| Crystal | Symmetry | System | experiment | Method | Result |
|---|---|---|---|---|---|
| Ag1 P1 Sr1 | P63/mmc | - | volume = 23.09 Å³/atom (diffraction) | HSEsol | mean atomic volume 22.6 Å3/atom |
| Cr1 H2 O2 | C2/m | element: Cr | - | PBEsol+U+V | average Hubbard interaction ⟨U⟩ by the linear-response (LR) method 6.92 eV; linear-response inter-site V averaged over the ligands 1.02 eV; d character of the VBM (PBEsol+U+V) 52 % |
| Be3 Cl1 F1 H4 | P1 | - | - | DFT (r2SCAN) | ΔHf -0.89 eV per atom |
| Be1 O8 P2 Si1 | C2 | - | - | DFT (r2SCAN) | modulus of rigidity (G) 45.3 GPa; elastic modulus 83 GPa |